First-principles data

Formula	Symmetry	System	Functional	Remark	Result	experiment
Ge4NF4Cl	Cm	sheet, 1 layer	rVV10	-	calculated electronic band gap 3.0 eV	-
GeSi3	R-3m, no. 166	substitutional Ga impurity at the Ge site (GaGe), 1 out of 8	LDA	doubtful: it includes the strain energy of another functional's geometry	ΔE_sub 0.5 eV	-
GeTiO3	R-3, no. 148	sheet, number of layers: 2	rev-vdW-DF2	-	cleavage energy Ecl 0.2 J m-2	-
W	Pm-3n, no. 223	(111) surface, 8.4 Å thin film	spline MEAM (force field)	-	surface energy γ 3.2 J m-2	W (Im-3m): mean surface energy 2.9 J/m² (crystal-vapour)
GeSi5N8	I-4, no. 82	substitutional Ga impurity at the Si site (GaSi) (site 2 of 2), 1 out of 10	LDA	-	ΔE_sub 2.9 eV	-
NbS2Br2	P-1, no. 2	sheet, number of layers: 2	rev-vdW-DF2	-	VBM depth below vacuum 5.7 eV	-
Zn4SnSiO8	I-4, no. 82	neutral O vacancy (VO) (next to 1 Si), vs. pure elements, 28 atoms/cell	PBEsol+D3(BJ)	doubtful: it includes the strain energy of another functional's geometry	defect formation enthalpy ΔHf 5.2 eV	-
fcc Ag	-	-	PBE+D3(BJ)	-	V/N 17 A^3/atom	volume 17.05 Å³/atom (293 K, diffraction)
Li3PS4	I-42m	neutral S vacancy, 32-atom cell, from the pure elements	r2SCAN+D4	doubtful: it includes the strain energy of another functional's geometry	defect formation enthalpy ΔHf 2.0 eV	-
Al5PAs4	I-4, no. 82	-	SevenNet-0 (machine-learned potential)	without LO-TO splitting	maximum zone-center phonon frequency (no LO-TO splitting) 375 cm⁻¹	-
Bi5SbSeTe8	Cm, no. 8	sheet, 1L	MACE-MPA-0+D3(BJ) (machine-learned potential)	-	formation energy per atom -0.2 eV/atom	-
MgZn3O4	P3m1, no. 156	(11-20) surface, 8.2 Å thin film	PBE	-	VBM depth below vacuum 5.9 eV	-
ferroelectric LiNbO3	-	substitutional Mg impurity at the Li site (MgLi), 1 out of 8	PBE	-	calculated largest eigenvalue gap in the neighborhood of the Fermi level 3.175 eV; calculated highest occupied to lowest unoccupied eigenvalue gap 0.000 eV	undoped LiNbO3 (R3c): optical gap 3.78 eV (single crystal, indirect, non-reduced crystal, optical absorption)
CsCl-type TiRu	-	substitutional W impurity at the Ti site (WTi), 6.25% W-doped	r²SCAN	-	electronic density of states near the Fermi level (within about 0.4 eV) 0.322 states/eV per atom	-
rock-salt YSe	Fm-3m	neutral Se interstitial, 32-atom cell	r²SCAN	-	electronic density of states near the Fermi level (within about 0.4 eV) 0.457 states/eV per atom	-
PtVSi	P63/mmc, no. 194	(10-10) surface, 10.9 Å thin film	PBEsol	-	⟨dNN⟩ 2.417 Å; film thickness (nucleus to nucleus) 9.696 Å; minimum atomic pair distance r_min 2.324 Å	-